Q: What does hybrid DFT (HSE06) give for the (11-20) face of VGe$_2$ [P6$_2$22] (6.3 Å film) (remark: doubtful: it includes the strain energy of another functional's geometry)?
A: The surface energy is 1.42 J/m2.

Task: estimate the DFT (r2SCAN) result for Sc6Cu5Zn [Cmmm].
Answer: volume 17.2 Å³/atom

Task: estimate the MACE-MPA-0+D3(BJ) (machine-learned potential) result for sulvanite Cu$_3$VS$_4$.
Answer: volume 18.8 Å³/atom
Experiment gives it a volume of 19.59 Å³/atom (diffraction).

Task: estimate the r²SCAN+D3(BJ) result for ordered Hf$_{0.5}$Zr$_{0.5}$S$_{0.5}$Se$_{1.5}$ [Cm].
Answer: theoretical smallest direct gap 0.838 eV

Q: What does SOGGA give for As substituting for Ge (site 1 of 2) in La8Ge5Sn [I-4] (1 in 10) (remark: doubtful: it includes the strain energy of another functional's geometry)?
A: The substitution energy is -1.25 eV.

Q: What does hybrid DFT (HSE06) give for the (110) face of Mg$_3$IrAu$_2$ [P4/mmm] (8.8 Å film)?
A: The theoretical band gap is 0.00 eV.

Q: What does LAK give for P substituting for O (site 1 of 3) in Mg3V2O8 [Cmce] (1 in 16)?
A: The net spin moment of the cell is 1 μB and the largest spin moment on one atom is 0.381 μB.

Task: estimate the hybrid DFT (HSE06) result for the point defect $\mathrm{In_{Pt}}$ in L11 PtCu [R-3m] (1 in 16).
Answer: density of states within about 0.4 eV of the Fermi level 0.352 states/eV per atom

Task: estimate the DFT (r2SCAN) result for the point defect $\mathrm{Mn_{Cr}}$ in a sheet of CrI$_3$ (1 in 8).
Answer: work function 5.86 eV

Task: estimate the DFT (r2SCAN) result for In3AlO6 [P-6m2].
Answer: lattice constant a 3.416 Å and lattice constant c 12.08 Å

Q: What does r²SCAN+rVV10 give for the (100) face of NiCu$_2$Si [I-4m2] (5.4 Å film)?
A: The work function is 4.85 eV.

Q: What does hybrid DFT (HSE06) give for a neutral B vacancy in Cr2CoB2 [P4/mbm] (40-atom cell, from the pure elements) (remark: doubtful: it includes the strain energy of another functional's geometry)?
A: The formation energy is 2.38 eV.

Task: estimate the DFT (r2SCAN) result for Zr$_4$HfWPd$_2$Si$_8$ [Cm] (remark: doubtful: the cells may differ in a second way, such as a distortion that only some of them made, so their differences needn't come from the stated change).
Answer: mean distance to the nearest neighbour 2.518 Å

Q: What does DFT (PBEsol) give for the (11-20) face of CsGeSbBr$_6$ [P312] (7.2 Å film)?
A: The electron affinity is 3.50 eV.

Q: What does hybrid DFT (HSE06) give for SrCaAg [C2/m]?
A: The density of states within about 0.2 eV of the Fermi level is 0.619 states/eV per atom.

Task: estimate the MACE-MPA-0 (machine-learned potential) result for Rb$_2$OsO$_4$ [I-42m] (remark: doubtful: it relaxed to a cell whose proportions differ from the given one's by over 8%).
Answer: elastic constant C11 32.74 GPa, elastic constant C12 14.94 GPa, elastic constant C13 7.94 GPa, elastic constant C33 14.73 GPa and elastic constant C44 0.29 GPa